{"formula": "CrMg2SO8", "sg": "#38", "xc": "DFT-r2SCAN", "remark": "doubtful", "harmonic mean of the directional hole effective masses [mₑ]": 1.921}
{"formula": "Be3Zn2Se5 (beryllium zinc selenide)", "sg": "#160", "case": "lattice fixed to that of Be3Zn2S5", "xc": "DFT-r2SCAN", "mean NN distance [angstrom]": 2.171, "⟨d_NN⟩ (Se site, 4-fold coordination) [angstrom]": 2.208}
{"formula": "BaCu2InSn intermetallic", "sg": "#119", "xc": "r²SCAN+SOC", "E_form [eV per atom]": -0.25}
{"formula": "In2AlN3 (indium aluminum nitride)", "sg": "#156", "case": "at p = 10 GPa", "xc": "B1WC", "calculated E_g^dir [eV]": 1.584}
{"formula": "Si4C3Ge", "sg": "#121", "case": "-0.8% strain applied along the [001] axis", "xc": "PET-OMAD-S (machine-learned potential)", "strain-induced change in total energy [meV per atom]": 0.495, "uniaxial stress (+ tensile, − compressive) [GPa]": -1.603}
{"formula": "sphalerite-type cadmium selenide", "xc": "PBE0", "average volume per atom [Å³ per atom]": 28.9, "experiment": "CdSe (P63mc): volume 28.05 Å³/atom (diffraction)"}
{"formula": "MgYSn2 intermetallic", "sg": "#123", "case": "strained +1.5% in shear between [001] and [110]", "xc": "DFT-PBEsol", "remark": "without LO-TO splitting", "maximum zone-center phonon frequency (no LO-TO splitting) [cm^-1]": 211}
{"formula": "PdNaPS4", "sg": "#140", "xc": "DFT-HSE06", "average volume per atom [Å³ per atom]": 24.5, "experiment": "volume 23.33 Å³/atom (diffraction)"}
{"formula": "La2CuAl3", "sg": "Cm", "xc": "HSE12s", "average volume per atom [Å³ per atom]": 23.1}
{"formula": "ZrReS4 (zirconium rhenium sulfide)", "sg": "#8", "xc": "r²SCAN-L", "remark": "doubtful: it includes the strain energy of another functional's geometry", "E_form [eV per atom]": -1.06}
{"formula": "SrAlPt2Ga4 intermetallic", "sg": "#38", "case": "lattice fixed to that of SrMgPt2Ga4", "xc": "DFT-PBEsol", "density of states within about 0.2 eV of the Fermi energy [states/eV per atom]": 0.373}
{"formula": "gamma-CuI", "sg": "F-43m", "case": "at 2 GPa", "xc": "PET-OMAD-S (machine-learned potential)", "remark": "without LO-TO splitting", "maximum zone-center phonon frequency (no LO-TO splitting) [cm^-1]": 159, "experiment": "CuI (F-43m) at ambient pressure: highest zone-centre phonon 126 cm⁻¹ (300 K, inelastic neutron scattering)"}
{"formula": "cubic perovskite strontium titanium oxide", "xc": "DFT-r2SCAN", "average volume per atom [Å³ per atom]": 11.9, "experiment": "volume 11.91 Å³/atom (diffraction)"}
{"formula": "ZrAg5 intermetallic", "sg": "#123", "xc": "DFT-r2SCAN", "average volume per atom [Å³ per atom]": 18.1}
{"formula": "CuSi2", "sg": "Fm-3m", "xc": "OFR2", "density of states within about 0.2 eV of the Fermi energy [states/eV per atom]": 0.349, "mean Fermi velocity ⟨v_F⟩ [10⁵ m/s]": 11.04}
{"formula": "Li4KNBr2", "sg": "#166", "xc": "DFT-PBEsol", "Debye temperature Θ_D from the average sound velocity [K]": 313.7}
{"formula": "InGaBi2 intermetallic", "sg": "#122", "xc": "DFT-HSE06", "average volume per atom [Å³ per atom]": 35.1}
{"formula": "Ca3InO (calcium indium oxide)", "sg": "#221", "xc": "LDA+U", "density of states within about 0.2 eV of the Fermi energy [states/eV per atom]": 0.738}
{"formula": "Pd5Cd intermetallic", "sg": "#123", "xc": "DFT-PBEsol", "average volume per atom [Å³ per atom]": 15.2}
{"formula": "Cu4SSeTe2", "sg": "P3m1", "case": "+1% biaxial strain in the (10-10) plane", "xc": "MACE-MPA-0 (machine-learned potential)", "remark": "without LO-TO splitting", "maximum zone-center phonon frequency (no LO-TO splitting) [cm^-1]": 250}
{"formula": "KSc2FeO6 (potassium scandium iron oxide)", "sg": "#148", "case": "lattice fixed to that of KLa2FeO6", "xc": "DFT-r2SCAN", "largest local spin magnetic moment μ_spin [Bohr magnetons]": 2.444}
{"formula": "CdI2-type silicon disulfide", "sg": "#164", "xc": "N12", "calculated E_g^dir [eV]": 2.159}
{"formula": "In4GaP5 (indium gallium phosphide)", "sg": "#82", "case": "-4.5% strain applied along the [100] axis", "xc": "MACE-MPA-0 (machine-learned potential)", "remark": "without LO-TO splitting", "maximum zone-center phonon frequency (no LO-TO splitting) [cm^-1]": 332}
{"formula": "In6AsPS4", "sg": "#12", "xc": "r²SCAN+SOC", "E_form [eV per atom]": -0.47}
{"formula": "Ti6GeSi", "sg": "#187", "xc": "DFT-PBEsol", "lowest Γ-point phonon frequency excluding acoustic modes (imaginary reported as negative) [cm^-1]": 69.24}
{"formula": "NiC2N2SeS", "sg": "Cm", "xc": "optB86b-vdW", "net magnetization [μB per atom]": 0.29}
{"formula": "Hg2InAlBr4", "sg": "P1", "case": "on the lattice of Hg2InAlCl4", "xc": "DFT-PBEsol", "mean NN distance [angstrom]": 2.587, "average distance from the Br site to its first coordination shell [angstrom]": 2.309}
{"formula": "BaPdInAl2 intermetallic", "sg": "#107", "xc": "SevenNet-l3i5 (machine-learned potential)", "B_0 [GPa]": 55}
{"formula": "ScRhNiCu intermetallic", "sg": "#216", "xc": "BLYP", "remark": "doubtful: the average over energy may be far from the value at the Fermi level itself, and can even change the other way", "density of states within about 0.2 eV of the Fermi energy [states/eV per atom]": 0.562}
{"formula": "Cd4SSe2Te", "sg": "#160", "case": "ε_biax = +2% in the (10-10) plane, all other strains zero", "xc": "DFT-PBEsol", "calculated energy band gap [eV]": 0.00}
{"formula": "CuIr2Sn2 intermetallic", "sg": "#12", "xc": "optPBE-vdW", "density of states within about 0.4 eV of the Fermi energy [states/eV per atom]": 0.535}
{"formula": "ZnLi2Cl2Br2", "sg": "#65", "xc": "DFT-HSE06", "remark": "doubtful", "harmonic mean of the directional hole effective masses [mₑ]": 0.847}